First-principles data

Cd2SeTe (space group R3m) by GGA-PBE => lattice constant a 4.541 Å, lattice constant c 44.43 Å
TaCo3 (space group R-3m), (0001) surface, 4.1 Å film by r²SCAN => net magnetic moment 0.69 μB/atom
monoclinic ZrO2 (space group P2_1/c) by r²SCAN (remark: doubtful: it includes the strain energy of another functional's geometry) => formation energy -3.80 eV/atom; vs lab value: formation enthalpy -262.7 kcal/mol (baddeleyite)
Ge2SeS, two-dimensional (2D) nanosheet by LDA+SOC (remark: doubtful: it includes the strain energy of another functional's geometry) => energy of mixing from GeSe and GeS as such sheets 5.428 meV/atom
rhombohedral GaAlAsSb (space group R3m), (11-20) surface, 8.4 Å film by DFT-LDA => electron affinity 4.20 eV
rhombohedral AlCu (space group R-3m), (11-20) surface, 7.0 Å film by DFT-LDA => density of states within about 0.2 eV of the Fermi level 0.331 states/eV per atom
orthorhombic Ag3CuSn2 (space group Immm) by GGA-PBEsol => lattice constant a 4.094 Å, lattice constant b 4.180 Å, lattice constant c 13.20 Å, density 9.179 g/cm³, mean distance to the nearest neighbour 2.747 Å, shortest distance between two atoms 2.731 Å
rhombohedral Sn2Ge2SSe3 (space group R3m), neutral Sn_S, 32-atom cell, from the pure elements by DFT-LDA (remark: doubtful: it includes the strain energy of another functional's geometry) => formation energy 2.16 eV
monoclinic LaY3O6 (space group Cm), (010) surface, 7.3 Å film by GGA-PBE (remark: doubtful: it includes the strain energy of another functional's geometry) => surface energy 1.11 J/m2
rhombohedral Bi, (0001) surface, 11.6 Å film by GGA-PBE (remark: doubtful: it includes the strain energy of another functional's geometry) => surface energy 0.17 J/m2; vs lab value: Bi (phase not stated): mean surface energy 0.501 J/m² (509 to 518 K)
PbGe (space group F-43m), (110) surface, 13.6 Å film by DFT-LDA => computed band gap 0.00 eV
wurtzite CdS (space group P63mc), (11-20) surface, 4.2 Å film by GGA-PBE => ionization energy 6.16 eV; vs lab value: CdS (P63mc): ionisation energy 7.26 eV (photoemission)
monoclinic HfZrBr8 (space group P2) by r2SCAN+D3(BJ) => formation energy -1.82 eV/atom
tetragonal CuAl2 (space group I4/mmm), Ni_Cu, 1 in 9 by PBE+D3(BJ) => density of states within about 0.4 eV of the Fermi level 0.351 states/eV per atom
GeSSe, neutral V_S in a sheet, 36-atom cell by HSE03 (remark: doubtful: the step to a band edge, which was taken from another method's bands, may not hold here) => computed widest gap near the Fermi level 0.431 eV, computed gap between filled and empty levels 0.000 eV
KNaAg2Se2 (space group Cm) by SevenNet-0 (machine-learned potential) => volume 28.0 Å³/atom
Ga2LuAlO6 (space group R3) by GGA-PBEsol (remark: doubtful) => mean distance from Lu to its 6 nearest neighbours 2.190 Å
skutterudite LaRu4P12 by GGA-PBEsol => density of states within about 0.4 eV of the Fermi level 0.217 states/eV per atom
rhombohedral B8N4AsP3 (space group R3m) by GFN1-xTB (tight binding) => volume 9.2 Å³/atom
orthorhombic Fe3PtPdNi (space group Amm2), (010) surface, 7.4 Å film by MACE-MPA-0 (machine-learned potential) => surface energy 1.98 J/m2
MnFeTa2O8 (space group Cm) by GGA-PBE => mean distance from Fe to its 6 nearest neighbours 2.073 Å, mean distance from Mn to its 6 nearest neighbours 1.983 Å
tetragonal SrPbTi2O6 (space group I-42m) by GGA-PBEsol (remark: doubtful) => hole mass (harmonic mean over directions) 1.034 m_e
tetragonal TiNiSi4 (space group P4/mmm) by GGA-PBEsol => bulk modulus 149 GPa
monoclinic Sb4SeTe5 (space group C2/m), two-dimensional (2D) nanosheet, 1 layer by r2SCAN+D3(BJ) => cleavage energy 0.33 J/m2